| Compound | Space group | Case | Theory | Remark | Result | lab value |
|---|---|---|---|---|---|---|
| ZnSe | - | uniaxial [111] strain of +3%, laterally clamped | PET-MAD-S 1.6 (machine-learned potential) | - | strain energy 6.769 meV per atom; axial stress under uniaxial loading (tensile positive) 3.167 GPa | - |
| In₂AlGaS₄ | No. 5 | - | LDA | - | ΔE_mix vs. C2 InAlS₂ and C2 InGaS₂ 1.043 meV per atom | - |
| Cs₂PtF₄Cl₂ | No. 139 | +1% strain applied along the [001] axis | PBEsol | - | lowest Γ-point phonon frequency excluding acoustic modes (imaginary reported as negative) 24.31 cm-1; average high-frequency dielectric constant 2.767; n_avg (long-wavelength limit, mean over directions) 1.663; Δn (ne − no) 0.129 | - |
| H₄NI | No. 129 | - | r2SCAN+D3(BJ) | - | volume per atom 13 Å³ per atom | - |
| BaSrTa₂O₆ | No. 123 | sheared by +3.6% between the [001] and [110] axes | r2SCAN | - | ρ(300 K) 10 μΩ·cm | - |
| ZrTi₅Ga₂N₂ | No. 38 | - | r2SCAN | without LO-TO splitting | highest Γ-point phonon frequency 577 cm-1 | - |
| CuAgGe₂N₂O₂ | No. 6 | - | MACE-MPA-0 (machine-learned potential) | - | volume per atom 15 Å³ per atom | - |
| Ag₄LaY | No. 216 | - | r2SCAN | - | lowest Γ-point phonon frequency excluding acoustic modes (imaginary reported as negative) 61.53 cm-1 | - |
| Ge₂C | No. 119 | - | r2SCAN | - | unit-cell edge length a 3.479 Å; unit-cell parameter c 14.93 Å; crystal density 5.782 g/cc; average nearest-neighbor distance ⟨dNN⟩ 2.097 Å | - |
| ScAl₂N₃ | No. 187 | +0.75% strain applied along the [11̄00] axis | AM05 | - | calculated lowest direct bandgap 2.443 eV | - |
| ZnAu₂F₈ | No. 12 | - | r2SCAN+rVV10 | - | volume per atom 13 Å³ per atom | ZnAu2F8 (P21/c): volume 14.07 Å³/atom (diffraction) |
| Al₅P₃As₂ | No. 160 | +1.2% isotropic strain within the (0001) plane | GFN1-xTB (tight binding) | - | volume per atom 22 Å³ per atom | - |
| HfNi2Si2 | I4/mmm | - | HSEsol | - | lowest Γ-point phonon frequency excluding acoustic modes (imaginary reported as negative) 147.1 cm-1 | - |
| InGaAl₂P₂Sb₂ | No. 3 | - | LDA | - | formation enthalpy -0.2 eV/atom | - |
| NiAs-type TiAs | - | sheared by +3% between the [112̄0] and [11̄00] axes | MACE-MPA-0 (machine-learned potential) | - | strain energy 3.684 meV per atom; shear stress τ 2.148 GPa | - |
| Rb₂CdBr₄ | No. 139 | - | MACE-MPA-0 (machine-learned potential) | without LO-TO splitting | highest Γ-point phonon frequency 139 cm-1 | - |